First-principles data

AgCdVO4 (Cmcm) / r2SCAN+rVV10 / atomic volume 13.3 Å³/atom; vs experiment: AgCdVO4 (Pnma): volume = 13.29 Å³/atom (diffraction)
trigonal Na$_{2}$TlGe$_{3}$Cl$_{9}$ (P3c1) / DD-r2SCANH with spin-orbit coupling / difference between the lowest direct and fundamental band gaps (E$_{dir}$ − E$_{g}$) in DD-r2SCANH 0.00 eV
Zr6PdSb2 (P-62m) / PBEsol / resistivity ρ at 300 K 46.7 μΩ·cm
rhombohedral Li$_{2}$BiSbO$_{6}$ (R3) / r2SCAN / theoretical density 6.16 g cm⁻³ / energy relative to competing phases 48 meV/atom / cohesive energy per atom 4.06 eV/atom
tetragonal LiB$_{3}$ (I$\bar{4}$m2) / G0W0 with spin-orbit coupling / calculated band gap 1.42 eV
rhombohedral Li$_{2}$PtH (R$\bar{3}$m) / r2SCAN / ρ$_{ph}$(300 K) along the best-conducting direction (r2SCAN) 4.85 μΩ·cm / r2SCAN electrical resistivity anisotropy ratio (max/min) 12.24 / r2SCAN electron-phonon resistivity at 77 K in the Ziman approximation 1.15 μΩ·cm / temperature coefficient of the phonon-limited resistivity at room temperature in r2SCAN 0.371 % per K / Drude momentum relaxation time at room temperature calculated with r²SCAN 22.8 fs / intraband plasma energy at the r2SCAN level 5.54 eV
ThRhSb (F-43m) / r2SCAN / formation energy per atom -1.18 eV/atom
hexagonal BaCuAg (P$\bar{6}$m2) / PBEsol / ω$_{ln}$ 8.8 meV / λ × mean-squared phonon energy 24 meV²
hexagonal KMo$_{3}$Se$_{3}$ (P6$_{3}$/m) / r2SCAN+rVV10 / calculated band gap 0.00 eV
hexagonal BaAgSn (P6$_{3}$/mmc) / r2SCAN+rVV10 / theoretical density 6.24 g cm⁻³ / energy relative to competing phases 72 meV/atom / cohesive energy per atom 3.48 eV/atom / total DOS at the Fermi energy 1.04 per eV per atom
Sr2ScSbO6 (P21/c) / r2SCAN / theoretical density 5.58 g cm⁻³ / energy relative to competing phases -95 meV/atom / cohesive energy per atom 5.69 eV/atom; vs experiment: Sr2ScSbO6 (tetragonal): density = 5.49 g/cm³
Ni6SnTe2 (I4mm) / r2SCAN / atomic volume 15.1 Å³/atom